Computed values

optB88-vdW gives the (100) face of Cs₂NbCl₄I₂ [I4/mmm] (thickness t = 3.9 Å) a density of states within about 0.2 eV of the Fermi level of 1.599 states/eV per atom.
DFT-PBEsol gives silver at the copper position (Ag_Cu) in L12 AuCu₃ [Pm3̄m] (1 out of 24) a density of states within about 0.4 eV of the Fermi level of 0.296 states/eV per atom.
HSE06+D3(BJ) predicts that Se substituting for S (site 2 of 7) in TiSn3S7Te [P3m1] (1 in 21) has a density of states within about 0.4 eV of the Fermi level of 0.201 states/eV per atom.
r2SCAN+rVV10 gives tin at the niobium position (Sn_Nb) in fergusonite yttrium orthoniobate (1 out of 4) a net spin moment of the cell of 1 μB and a largest spin moment on one atom of 0.251 μB.
DFT-r2SCAN predicts that Rb₄IBr₃F₄ [Amm2] has an energy of formation of -2.03 eV per atom.
DFT (LDA) gives a neutral niobium vacancy defect (v_Nb) in Sr₂LaNbN₄ [Pmn2₁] (periodic cell with 32 atoms) a computed gap between filled and empty levels of 0.000 eV.
DFT-PBEsol gives the (010) face of Ba₂ZnSn [P2₁/m] (thickness t = 9.6 Å) a surface energy of 0.59 J/m².
DFT-HSE06 predicts that vanadium at the iron position in Sr₃Fe₂GaO₉ [P3̄m1] (1 out of 6) has a density of states within about 0.4 eV of the Fermi level of 0.073 states/eV per atom, a spin polarisation near the Fermi level of 90.76 %, a net spin moment of the cell of 18 μB and a largest spin moment on one atom of 3.569 μB.
DFT-PBEsol predicts that the (100) face of Pt₂PdNi₆ [P4₂/mnm] (thickness t = 7.7 Å) has a net moment of 0.65 μB per atom.
r2SCAN+rVV10 predicts that a neutral molybdenum vacancy defect (v_Mo) in MoTiTe₄ [P6̄m2] (periodic cell with 24 atoms) has a mean outward shift of the defect site's first shell of neighbours of -0.021 Å and a largest shift of a host atom of 0.049 Å.
DFT-HSE06 gives the (100) face of NaIBr₃ [P1̄] (thickness t = 11.1 Å) a computed smallest direct gap of 2.407 eV.
HSEsol gives the (001) face of Ag₈In [I4/mmm] (thickness t = 6.2 Å) a work function of 4.23 eV.
PBE0@PBE predicts that cubic KSF [Fm3̄m] has a computed band gap of 10.59 eV. In experiments on K2SiF6 (Fm-3m), the optical gap is 9.6 eV (powder, 7.3 K, exciton peak in synchrotron VUV luminescence excitation spectrum).
r2SCAN+rVV10 gives Ca substituting for Co in C15 TiCo2 [Fd-3m] (1 in 16) a density of states within about 0.4 eV of the Fermi level of 1.348 states/eV per atom.
DFT (LDA) predicts that the (101̄1) face of hexagonal close-packed titanium (thickness t = 11.0 Å) has a density of states within about 0.2 eV of the Fermi level of 1.745 states/eV per atom.
mBEEF gives a neutral lithium vacancy defect (v_Li) in NaLiBe₂P₂ [P3̄m1] (periodic cell with 54 atoms) a computed widest gap near the Fermi level of 2.034 eV and a computed gap between filled and empty levels of 0.000 eV.